| Compound | Symmetry | Case | Functional | Remark | Result | observed |
|---|---|---|---|---|---|---|
| LiH₂N | - | neutral Li monovacancy (V_{Li}) in a sheet, 48-atom supercell | DFT (r2SCAN) | - | thickness between the outermost atoms 3.907 angstrom; largest displacement magnitude among host-lattice atoms 0.774 angstrom | - |
| Au₂InSn₂Sb | #160 | neutral Sb monovacancy (V_{Sb}), 24-atom host supercell, chemical potentials taken from the elemental phases | DFT-PBEsol | - | formation enthalpy 0.42 eV | - |
| Hf₃TiSSe₇ | #156 | neutral Se monovacancy (V_{Se}) (site 2 of 7), 36-atom supercell | EV93 | - | theoretical HOMO-LUMO energy gap ΔEHL 0.000 eV | - |
| RbMnP | #129 | - | DFT (r2SCAN) | - | unit-cell edge length a 3.821 angstrom; c lattice constant 11.48 angstrom; crystal density 3.394 g cm⁻³; average distance from each atom to its closest neighbor 2.666 angstrom; shortest interatomic contact 2.308 angstrom | a = 4.284 Å (292 K, neutron powder diffraction) |
| BaCuN | #131 | neutral N monovacancy (V_{N}), 24-atom host supercell, chemical potentials taken from the elemental phases | hybrid DFT (HSE06) | doubtful: it includes the strain energy of another functional's geometry | formation enthalpy 1.76 eV | - |
| Co4Hf2Si3Ge | Amm2 | - | N12 | - | average DOS within approximately ±0.4 eV of the Fermi level 0.595 states/eV per atom; ΔH_mix relative to Co₂HfSi₂ (I4/mmm) and Co₂HfGe₂ (I4/mmm) 0.807 meV/atom | - |
| PdCuZnAl | #99 | neutral Cu monovacancy (V_{Cu}), 32-atom supercell | HISS | - | average DOS within approximately ±0.4 eV of the Fermi level 0.218 states/eV per atom | - |
| FeAuZn | #129 | (101) slab, 11.3 Å slab | DFT (r2SCAN) | - | average distance from each atom to its closest neighbor 2.541 angstrom; vertical distance between the film's topmost and bottommost nuclei 10.88 angstrom; shortest interatomic contact 2.370 angstrom | - |
| Au₅In₅Sn₂Bi₃ | #160 | - | DFT-PBEsol | - | average DOS within approximately ±0.4 eV of the Fermi level 0.420 states/eV per atom; arithmetic mean of the Voigt and Reuss shear moduli 9.68 GPa; Hill-averaged Young's modulus 27.80 GPa; elastic stiffness c11 85.59 GPa; elastic stiffness c12 60.97 GPa; elastic stiffness c13 68.61 GPa | - |
| MgNi₃ | #194 | (0001) slab, 8.2 Å slab | DFT (LDA) | - | average DOS within approximately ±0.2 eV of the Fermi level 1.256 states/eV per atom; spin polarization near EF -49.93 %; maximum spin magnetic moment on a single atom 0.453 μB; magneto-crystalline anisotropy energy per atom (positive values indicate an easy axis) -0.025 meV/atom; magnetocrystalline anisotropy energy per unit film area (positive for an easy axis) -0.291 mJ/m²; orbital moment of the most magnetic element 0.035 μB | - |
| MnAlGe (manganese aluminum germanide) | #62 | (100) slab, 9.3 Å slab | DFT-PBEsol | - | maximum spin magnetic moment on a single atom 3.036 μB | - |
| YMn₂Al₂C | #123 | Si on the C site (Si_{C}), 1 in every 4 substituted | DFT (r2SCAN) | - | unit-cell edge length a 4.011 angstrom; c lattice constant 5.565 angstrom; mean distance between the dopant and its 4 nearest neighbours 2.219 angstrom; relative change in volume per atom 4.253 % | - |